Within HSE06+D3, C6H5FN2S2 (space group No. 14) is found to have a V/N of 11.7 A^3/atom.
Ta4Pd (space group No. 87) was studied in BEEF-vdW, where its V/N equals 17.8 A^3/atom.
Within PET-MAD-S 1.6 (machine-learned potential), Ti2WAl (space group No. 123) is found to have a V/N of 16.1 A^3/atom.
PtNi7 (space group P-6m2) (+0.5% uniaxial strain along [11-20]) was studied in SevenNet-0 (machine-learned potential), where its V/N equals 11.5 A^3/atom.
SnGeBi4Te8 (space group No. 8) was studied in MACE-MPA-0+D3(BJ) (machine-learned potential), where its V/N equals 32.6 A^3/atom.
Nb2PtPd3 (space group No. 25) (-0.75% biaxial strain in the (100) plane) was studied in PET-OMAD-S (machine-learned potential), where its V/N equals 15.2 A^3/atom.
Al6AsP5 (space group No. 8) (+2% uniaxial strain along [001]) was studied in DFT (r2SCAN), where its V/N equals 21.1 A^3/atom.
NaZn2AlSe4 (space group Ama2) was studied in N12, where its V/N equals 24.4 A^3/atom.
Within r2SCAN+rVV10, SnGeSe2 (space group Pmn21) (+1% uniaxial strain along [100]) is found to have a V/N of 25.5 A^3/atom.
ordered BCl0.5Br2.5 (space group No. 6) (at 2 GPa) was studied in rev-vdW-DF2, where its V/N equals 25.3 A^3/atom.
Within HSE06+D3, C20H16Br2 (space group No. 2) (at 3 GPa) is found to have a V/N of 9.0 A^3/atom. When C20H16Br2 (P-1) at ambient pressure is measured, the volume is 10.60 Å³/atom (133 K, diffraction).
C3H3N7O3 (space group No. 2) (-0.8% biaxial strain in the (100) plane) was studied in rVV10, where its V/N equals 10.6 A^3/atom. Measurements on unstrained C3H3N7O3 (P-1) find a volume of 10.86 Å³/atom (150 K, diffraction).